{"formula": "Ni3Fe3O8", "sg": "R-3m", "xc": "r²SCAN", "site magnetic moment (max.) [μ_B]": 3.75, "magnetic polarization J [T]": 0.00, "magnitude of the spin polarization at the Fermi level [%]": 100, "energy of the lowest non-ferromagnetic order relative to the ferromagnetic state [meV per magnetic atom]": -248}
{"formula": "Cr1 In2 Te4", "sg": "C2, monoclinic", "xc": "r2SCAN+rVV10", "remark": "the magnetic order is undecided", "site magnetic moment (max.) [μ_B]": 3.61, "magnetic polarization J [T]": 0.00, "energy of the lowest non-ferromagnetic order relative to the ferromagnetic state [meV per magnetic atom]": 0.0}
{"formula": "Be2CrO4H", "sg": "R-3m", "xc": "r2SCAN+rVV10", "site magnetic moment (max.) [μ_B]": 2.30, "magnetic polarization J [T]": 0.00, "energy of the lowest non-ferromagnetic order relative to the ferromagnetic state [meV per magnetic atom]": -140.9}
{"formula": "CeRh2Ga2", "sg": "P4/nmm", "xc": "GGA-PBE", "site magnetic moment (max.) [μ_B]": 0.68, "magnetic polarization J [T]": 0.10, "magnitude of the spin polarization at the Fermi level [%]": 57, "energy of the lowest non-ferromagnetic order relative to the ferromagnetic state [meV per magnetic atom]": 0.0}
{"formula": "O7 U4", "sg": "P-43m, cubic", "xc": "r²SCAN", "site magnetic moment (max.) [μ_B]": 1.92, "magnetic polarization J [T]": 0.71, "magnitude of the spin polarization at the Fermi level [%]": 95, "energy of the lowest non-ferromagnetic order relative to the ferromagnetic state [meV per magnetic atom]": 42}
{"formula": "Cr1 O4 Sc1", "sg": "I41/amd, tetragonal", "xc": "r2SCAN+U", "site magnetic moment (max.) [μ_B]": 0.81, "magnetic polarization J [T]": 0.17, "energy of the lowest non-ferromagnetic order relative to the ferromagnetic state [meV per magnetic atom]": 6.4}
{"formula": "CuCl2 (copper(II) chloride)", "sg": "Pnnm, orthorhombic", "xc": "r2SCAN+rVV10", "remark": "the magnetic order is undecided", "site magnetic moment (max.) [μ_B]": 0.58, "magnetic polarization J [T]": 0.18, "energy of the lowest non-ferromagnetic order relative to the ferromagnetic state [meV per magnetic atom]": -0.2, "experimental value": "CuCl2 (monoclinic layered, C2/m): ordered moment = 0.5 μB (for Cu, 2 K, neutron powder diffraction)"}
{"formula": "ZrWFe", "sg": "Cmcm", "xc": "GGA-PBE", "site magnetic moment (max.) [μ_B]": 1.32, "magnetic polarization J [T]": 0.00, "magnitude of the spin polarization at the Fermi level [%]": 0.0, "energy of the lowest non-ferromagnetic order relative to the ferromagnetic state [meV per magnetic atom]": -3}
{"formula": "Cs2NaFeF6", "sg": "P-3m1", "xc": "r2SCAN+U", "remark": "the magnetic order is undecided", "site magnetic moment (max.) [μ_B]": 4.07, "magnetic polarization J [T]": 0.30, "energy of the lowest non-ferromagnetic order relative to the ferromagnetic state [meV per magnetic atom]": 0.0}
{"formula": "Ag2 I6 Re1", "sg": "I4/mmm, tetragonal", "xc": "r2SCAN+rVV10", "site magnetic moment (max.) [μ_B]": 2.03, "magnetic polarization J [T]": 0.00, "energy of the lowest non-ferromagnetic order relative to the ferromagnetic state [meV per magnetic atom]": -20}
{"formula": "spinel MgTi2S4", "sg": "Fd-3m, cubic", "xc": "GGA-PBE", "site magnetic moment (max.) [μ_B]": 0.68, "magnetic polarization J [T]": 0.15, "magnitude of the spin polarization at the Fermi level [%]": 73, "energy of the lowest non-ferromagnetic order relative to the ferromagnetic state [meV per magnetic atom]": 5}
{"formula": "Ag1 F9 Ta1", "sg": "P1, triclinic", "xc": "r²SCAN", "remark": "the magnetic order is undecided", "site magnetic moment (max.) [μ_B]": 0.53, "magnetic polarization J [T]": 0.07, "energy of the lowest non-ferromagnetic order relative to the ferromagnetic state [meV per magnetic atom]": 0.0}